According to SevenNet-0 (machine-learned potential), wurtzite beryllium monosulfide (space group No. 186) has a bulk modulus of 96 GPa. Measurements on BeS (F-43m) find a bulk modulus of 105 GPa. At the LDA level, Ga3InCu4O8 (space group No. 12) shows a calculated band gap of 0.9 eV. According to LDA, Cs3Bi (space group Fm-3m) (on the lattice of Cs3Sb) has an electron effective mass of 0.14 electron masses. At the PBEsol level, RhCo (space group No. 187) shows a volume of 12 Å³ per atom. According to WC, Ti2CoCu (space group P4/mmm) (remark: doubtful) has a largest spin moment on one atom of 0.556 μB. According to r2SCAN, Ru4GeSi3 (space group No. 146) (+4.5% biaxial strain in the (11-20) plane) has a volume of 14 Å³ per atom. According to MACE-MPA-0 (machine-learned potential), ReMoB2 (space group No. 109) has a shear modulus (Hill average) of 158.4 GPa, a Young's modulus (Hill average) of 418.0 GPa, an elastic constant C11 of 608.7 GPa, an elastic constant C12 of 278.6 GPa, an elastic constant C13 of 322.8 GPa and an elastic constant C33 of 436.5 GPa. According to PET-OMat-S (machine-learned potential), cuprite dicopper oxide (-0.75% biaxial strain in the (001) plane) has a volume of 13 Å³ per atom. Experimentally, unstrained Cu2O (Pn-3m) has a volume of 12.97 Å³/atom (diffraction). At the PBE level, WRu (space group P-6m2) (remark: without LO-TO splitting) shows a highest zone-center phonon of 159 cm⁻¹. According to PBE, Ni3AuAg2 (space group P-3m1) has a largest spin moment on one atom of 0.199 μB, a Drude plasma energy (mean over directions) of 4.326 eV, a Drude plasma energy (in the basal plane) of 4.130 eV, a Drude plasma energy (along c) of 4.694 eV, a resistivity times mean free path, ρλ (mean over directions) of 9.554 10⁻¹⁶ Ω m² and a resistivity times mean free path, ρλ (in the basal plane) of 10.04 10⁻¹⁶ Ω m². At the PW91 level, Sr3NAs (space group No. 62) shows a hole mass (harmonic mean over directions) of 0.445 m_e. According to PET-MAD-S 1.6+D3(BJ) (machine-learned potential), GaIn3Te4 (space group No. 6) has a formation energy of -0.4 eV per atom. At the HSE03 level, PtSnS4 (space group No. 164) shows a calculated band gap of 1.1 eV. According to PBE+D3, In2SeS (space group R3m) has a lowest optical phonon at the zone centre (negative if imaginary) of 42.74 cm⁻¹. According to PBEsol, GeSc2Se2Te2 (space group No. 119) (+1% biaxial strain in the (001) plane) has a volume of 25 Å³ per atom. At the LDA level, GaSc3O6 (space group No. 146) (at 12 GPa) shows a change in volume of -5.183 %. At the rev-vdW-DF2 level, MnCl2 (space group C2/m) (on the lattice of MnBr2) shows a magnetic moment of 0.0 μB per atom. According to PBEsol, Bi (elemental bismuth) (space group No. 194) has a density of 11.56 g/cm³, a mean distance to the nearest neighbour of 3.470 Å, a lattice constant a of 3.470 Å, a lattice constant c of 5.759 Å and a shortest distance from Bi to another atom of 3.470 Å. When Bi (R-3m) is measured, the density is 9.78 g/cm³ (printed as specific gravity). At the PBE level, AlScSi2O7 (space group No. 5) (-0.75% biaxial strain in the (100) plane) shows an electron effective mass of 1.82 electron masses. At the MACE-MPA-0 (machine-learned potential) level, YRbTe2 (space group No. 194) shows a lowest optical phonon at the zone centre (negative if imaginary) of 24.96 cm⁻¹. According to PBEsol, CuAgZr4 (space group No. 12) (+1.5% uniaxial strain along [010]) has a density of states within about 0.2 eV of the Fermi level of 0.656 states/eV per atom, an energy relative to the unstrained cell of 1.333 meV/atom and a uniaxial stress, positive in tension of 1.501 GPa. According to PBE, AlSc2YN4 (space group No. 66) (remark: doubtful) has an electron effective mass of 0.25 electron masses. According to PBE, Pb4AsTe2Br (space group No. 1) (P1 order) has a volume of 34 Å³ per atom. According to r2SCAN, Cu2Ca3O4Cl2 (space group No. 139) has a lattice constant a of 3.836 Å, a lattice constant c of 21.53 Å, a density of 4.007 g/cm³, a mean distance to the nearest neighbour of 2.231 Å, a shortest distance from Ca to its first shell of neighbours of 2.465 Å and a longest distance from Ca to its first shell of neighbours of 2.492 Å. Experimentally, it has a = 3.861, c = 21.349 Å (powder X-ray diffraction). At the AM05 level, ZrVN2 (space group P4/mmm) (remark: doubtful) shows a spin polarisation near the Fermi level of 21.49 % and a largest spin moment on one atom of 0.444 μB. At the PBE level, Y2O3 (space group R-3c) shows an electron effective mass of 0.50 electron masses. At the PBEsol level, 4H-carborundum (at 7.5 GPa) shows a volume of 10 Å³ per atom. Measurements on SiC (R3m) at ambient pressure find a volume of 10.33 Å³/atom (diffraction). According to PET-MAD-S 1.6 (machine-learned potential), rock-salt niobium(IV) carbide (space group No. 225) (on the lattice of NbN) has a shear modulus (Hill average) of 129.1 GPa, a Young's modulus (Hill average) of 334.4 GPa, an elastic constant C11 of 638.1 GPa, an elastic constant C12 of 88.75 GPa and an elastic constant C44 of 73.66 GPa. As measured, unstrained NbC (Fm-3m) has a shear modulus of 182 GPa and a Young's modulus of 580 GPa. As measured, unstrained NbC (rock salt, Fm-3m) has a C11 of 620 GPa (single crystal), a C12 of 200 GPa (single crystal) and a C44 of 150 GPa (single crystal). At the LDA+U level, ScRh3C (space group Pm-3m) shows a volume of 13 Å³ per atom. According to vdW-DF2, Ge4SSe3 (space group No. 6) has a volume of 29 Å³ per atom. At the PET-OMat-S (machine-learned potential) level, BeCd2S2Se (space group No. 156) shows a volume of 23 Å³ per atom. At the PBEsol level, TiF (space group Fm-3m) (at 10 GPa) (remark: doubtful: it includes the strain energy of another functional's geometry) shows an enthalpy relative to the P42/mmc structure of 432.4 meV/atom.